Calculated properties

vdW-DF2 gives ThCr2Si2-type ScCo<sub>2</sub>Si<sub>2</sub> a volume of 14 Å³ per atom. r²SCAN+SOC predicts that ordered PbS<sub>0.75</sub>Te<sub>0.25</sub> (R3m, #160) (remark: doubtful: it relaxed to a cell whose proportions differ from the given one's by over 8%) has a volume of 31 Å³ per atom. rVV10 gives TiPtS<sub>4</sub> (P-3m1, #164) a volume of 20 Å³ per atom. DFT (r2SCAN) gives GaSb (R-3m, #166) (ε_[0001] = +1%, uniaxial) a volume of 29 Å³ per atom. DFT (r2SCAN) gives SrCa<sub>2</sub>Au<sub>3</sub> (P4/mmm, #123) a volume of 25 Å³ per atom. r²SCAN+rVV10 gives MgGeAs2O8 (C2/m) a volume of 11 Å³ per atom. PET-MAD-S 1.6 (machine-learned potential) predicts that Pb3SSeTe3Zn2 (Cm) has a volume of 32 Å³ per atom. r²SCAN+D3(BJ) predicts that ScHBrI (R3m, #160) has a volume of 21 Å³ per atom. hybrid DFT (HSE06) predicts that NbMoRuPt (Ama2, #40) has a volume of 15 Å³ per atom. MACE-MPA-0 (machine-learned potential) gives ordered Ti<sub>0.5</sub>Hf<sub>0.5</sub>Zn<sub>2</sub> (F-43m, #216) a volume of 16 Å³ per atom. PET-OMat-S (machine-learned potential) predicts that Ti<sub>2</sub>ZrVGe<sub>2</sub> (P-4m2, #115) has a volume of 17 Å³ per atom. OFR2 predicts that beta-cristobalite SiO<sub>2</sub> (I-42d, #122) (+1.5% biaxial strain parallel to (100)) has a volume of 15 Å³ per atom. In the lab, unstrained SiO2 (P3221) shows a volume of 12.54 Å³/atom (diffraction). HISS gives Hf<sub>3</sub>Al<sub>2</sub>B<sub>4</sub> (R32, #155) (ε_[1-100] = -0.8%, uniaxial) a volume of 12 Å³ per atom. hybrid DFT (HSE06) gives RuW<sub>3</sub>CN<sub>3</sub> (Amm2, #38) a volume of 10 Å³ per atom. vdW-DF-cx gives BaSrTa2O6 (P4/mmm) a volume of 13 Å³ per atom. DFT (LDA) gives CaMgAgAlS4 (I-4) a volume of 23 Å³ per atom. DFT (r2SCAN) predicts that Y<sub>2</sub>ScN<sub>3</sub> (Immm, #71) has a volume of 14 Å³ per atom. DFT-PBEsol predicts that BeHg<sub>3</sub>Te<sub>4</sub> (P-43m, #215) has a volume of 31 Å³ per atom. DFT-PBEsol predicts that AlInGaBSb<sub>2</sub>As<sub>2</sub> (Pm, #6) has a volume of 24 Å³ per atom. DFT (LDA) predicts that cuprite Cu<sub>2</sub>O (P = 4 GPa) has a volume of 12 Å³ per atom. In the lab, Cu2O (Pn-3m) at ambient pressure shows a volume of 12.96 Å³/atom (diffraction). DFT-PBEsol predicts that TiGeO<sub>4</sub> (C2/m, #12) has a volume of 11 Å³ per atom. EAM (force field) predicts that Co<sub>2</sub>Ni<sub>4</sub>Pt<sub>3</sub> (C2/m, #12) has a volume of 12 Å³ per atom. r²SCAN+SOC predicts that PbZnS<sub>2</sub> (Pmn2<sub>1</sub>, #31) has a volume of 26 Å³ per atom. DFT-PBEsol predicts that ScRhZn<sub>4</sub> (F-43m, #216) has a volume of 14 Å³ per atom. DFT-PBEsol predicts that Nb3Mo3Pt2 (R32) has a volume of 16 Å³ per atom. mBEEF predicts that Ca<sub>2</sub>MgO<sub>3</sub> (Immm, #71) (P = 1.5 GPa) has a volume of 12 Å³ per atom. hybrid DFT (HSE06) predicts that Cu5Ag (F-43m) has a volume of 13 Å³ per atom. N12 gives CdHgSeTe (Pm, #6) (ε_[001] = -0.8%, uniaxial) a volume of 32 Å³ per atom. DFT (r2SCAN) gives C54 RuAl<sub>2</sub> (ε_[010] = -0.75%, uniaxial) a volume of 14 Å³ per atom. DFT-PBEsol predicts that CuBSSe (I212121) has a volume of 15 Å³ per atom. PET-OMAD-S (machine-learned potential) gives In<sub>5</sub>NP<sub>3</sub>As (Imm2, #44) a volume of 24 Å³ per atom. PET-MAD-S 1.6+D3(BJ) (machine-learned potential) predicts that CaFAt (P4/nmm, #129) has a volume of 26 Å³ per atom.